{"compound": "β-moly disilicide", "space_group": "P6222", "method": "HSE06", "calculated largest energy gap near the Fermi level [eV]": 0.562, "calculated gap between the highest occupied and lowest unoccupied levels [eV]": 0.562}
{"compound": "In2Al3P3As2", "space_group": "Imm2", "method": "r2SCAN", "calculated largest energy gap near the Fermi level [eV]": 1.657, "calculated gap between the highest occupied and lowest unoccupied levels [eV]": 1.657}
{"compound": "β-dimagnesium silicide", "method": "HSE06", "calculated largest energy gap near the Fermi level [eV]": 0.577, "calculated gap between the highest occupied and lowest unoccupied levels [eV]": 0.577, "lab value": "band gap 0.77 eV (antifluorite, 0 K, indirect)"}
{"compound": "Sr8AuP5", "space_group": "I-4", "system": "neutral P vacancy defect (Vac_P) (site 1 of 2), 28-atom simulation cell", "method": "optB88-vdW", "remark": "doubtful", "calculated largest energy gap near the Fermi level [eV]": 0.792}
{"compound": "K2SrThSe4", "space_group": "P2/m", "method": "LDA", "calculated largest energy gap near the Fermi level [eV]": 1.925, "calculated gap between the highest occupied and lowest unoccupied levels [eV]": 1.925}
{"compound": "tetragonal SrTiO3", "space_group": "I4/mcm", "system": "Mo substituting for Sr, 1 in 8", "method": "SCAN0", "remark": "doubtful: the moment doesn't fit the electron count, so bands are partly filled on this k-mesh", "calculated largest energy gap near the Fermi level [eV]": 2.288, "calculated gap between the highest occupied and lowest unoccupied levels [eV]": 0.000, "M_tot per cell [μ_B]": 2.75, "highest spin moment of any atom [μ_B]": 2.551, "lab value": "SrTiO3 (perovskite, I4/mcm): band gap 3.25 eV (single crystal, 8 K, time-gated photoluminescence)"}
{"compound": "Cd2Zn5S7", "space_group": "Cm", "system": "substitutional Au impurity at the Cd site (Au_Cd) (site 1 of 2), on 1 of 4 sublattice sites", "method": "PBEsol", "calculated largest energy gap near the Fermi level [eV]": 1.247, "calculated gap between the highest occupied and lowest unoccupied levels [eV]": 0.000}
{"compound": "SnWO5", "space_group": "C2", "method": "PBEsol", "calculated largest energy gap near the Fermi level [eV]": 2.391, "calculated gap between the highest occupied and lowest unoccupied levels [eV]": 2.391}